Computed values

r²SCAN+D3(BJ) run on rhombohedral indium monosulfide (InS) [R3̄m] finished: formation energy from the elements = -0.74 eV atom⁻¹ [measured: InS (Pnnm): formation enthalpy -33 kcal/mol (298 K)]
DFT (PBEsol) run on monoclinic Pb₂HfGeN₄ [Cm] (remark: doubtful: two programs disagree under PBEsol) finished: formation energy from the elements = -0.32 eV atom⁻¹
r²SCAN+SOC run on tetragonal KMg₄Sb₃ [P4/mmm] finished: formation energy from the elements = -0.60 eV atom⁻¹
SevenNet-0 (machine-learned potential) run on rhombohedral La₂RuCu₃ [R3̄m] finished: formation energy from the elements = -0.21 eV atom⁻¹
DFT (PBEsol) run on tetragonal ZrTi₂CuN [P4/mmm] finished: formation energy from the elements = -0.85 eV atom⁻¹
PET-OMat-S+D3(BJ) (machine-learned potential) run on vacancy-ordered double perovskite cesium titanium(IV) bromide finished: formation energy from the elements = -1.81 eV atom⁻¹ [measured: formation enthalpy -1553 kJ/mol, or -1.788 eV/atom]
rVV10 run on triclinic ordered WSe₁.₂₅S₀.₂₅Te₀.₅ [P1] (remark: doubtful: it relaxed to a cell whose proportions differ from the given one's by over 8%) finished: formation energy from the elements = -0.37 eV atom⁻¹
r2SCAN meta-GGA run on Ga4Te3Se3 [P1] finished: formation energy from the elements = -0.55 eV atom⁻¹
r2SCAN meta-GGA run on tetragonal Ag₂ZnF₄ [I4̄] finished: formation energy from the elements = -1.60 eV atom⁻¹
WC run on RbK2TlBr4 [P2/m] finished: formation energy from the elements = -1.60 eV atom⁻¹
DFT (PBEsol) run on rhombohedral CsErTe₂ [R3̄m] (remark: not the ground state) finished: formation energy from the elements = -1.33 eV atom⁻¹
AM05 run on cubic TiNi₂In [Fm3̄m] (remark: doubtful: it includes the strain energy of another functional's geometry) finished: formation energy from the elements = -0.39 eV atom⁻¹ [measured: formation enthalpy -114 kJ/mol, or -0.295 eV per atom (by high-temperature direct reaction calorimetry)]